Simulation summary

compound  space group  case  method  remark  volume [Å³/atom]  lab value
SnCd₅O₆  #157  -  PBEsol  -  16.3  -
In3PAs2  I-4m2  -  r2SCAN  -  27.5  -
WTiSe₂Te₂  #156  -  r2SCAN+D3(BJ)  -  23.8  -
In₆WO₁₂  #148  -1.5% biaxial strain parallel to (0001)  MACE-MPA-0 (machine-learned potential)  -  12.7  unstrained In6WO12 (R-3): volume 12.19 Å³/atom (diffraction)
TiMoN₂  #164  -  PET-OMat-S (machine-learned potential)  -  9.9  -
Al₃Pt  #221  -  PBEsol  -  14.8  -
FeNiB₂  #31  uniaxial [100] strain of +1.5%  PBE  -  7.9  -
Sn₂BiBr  #38  pressurized to 1.5 GPa  LDA  doubtful: it relaxed to a cell whose proportions differ from the given one's by over 8%  27.5  -
Ba₃NAs  #221  uniaxial [111] strain of +0.5%  PET-OMat-S (machine-learned potential)  -  33.1  -
CaCH₂S₃Cl  #12  -  SevenNet-0 (machine-learned potential)  doubtful: it relaxed to a cell whose proportions differ from the given one's by over 8%  19.7  -
Y2InN3  I4/mmm  -  PBE  -  14.3  -
Ti₂TaW₃  #156  -0.8% biaxial strain parallel to (0001)  PBEsol  -  15.9  -
CrMoN₂  #164  -  SevenNet-l3i5 (machine-learned potential)  -  9.5  -
lithium chloride  #221  -  optB86b-vdW  -  17.1  LiCl (Fm-3m): volume 17.00 Å³/atom (diffraction)
NbMo3S8  P-6m2  -1.5% uniaxial strain along [0001]  LDA  -  16.9  -
In2GaAlAs4  Pmm2  +0.5% biaxial strain in the (100) plane  PBE  -  26.7  -
TaNbGe  P3m1  -  PET-OMAD-S (machine-learned potential)  -  17.8  -
MoRuSi  #189  -  PBE  -  14.2  -
ScCuCr3O8  P63mc  -  PBE+U  -  11.1  -
magnesium metastannate  #62  -  PBE+D3  -  11.5  -
Sn₇Si  #8  -0.75% biaxial strain parallel to (001)  PBEsol  -  32.4  -
YIn₂N₃  #15  -  r2SCAN  -  13.4  -
Ti₇C₃N₄  #107  -  PET-MAD-S 1.6 (machine-learned potential)  -  9.8  -
HfTi₂NiSi₄  #6  pressurized to 15 GPa  PET-OMat-S (machine-learned potential)  -  13.7  -
Co₂NiSi₆  #69  -  GFN1-xTB (tight binding)  -  14.0  -
Hf₂GeSiO₈  #82  -  WC  -  10.0  -
zinc-blende boron nitride  -  -0.8% biaxial strain parallel to (001)  GFN1-xTB (tight binding)  -  5.8  unstrained BN (F-43m): volume 5.91 Å³/atom (diffraction)
GaIn2BP4  Pm  -  r2SCAN  -  20.5  -
Sr₂BiTaO₆  #38  +1% biaxial strain parallel to (010)  SevenNet-0 (machine-learned potential)  -  17.7  -
Os₄CdB₄Pb  #65  -  PBE  -  13.0  -
LiScAs2O7  C2  +1.2% uniaxial strain along [100]  PET-OMAD-S (machine-learned potential)  -  12.7  -
SnSiGe₂  #160  +1% biaxial strain parallel to (101̄0)  PET-OMat-S (machine-learned potential)  -  26.2  -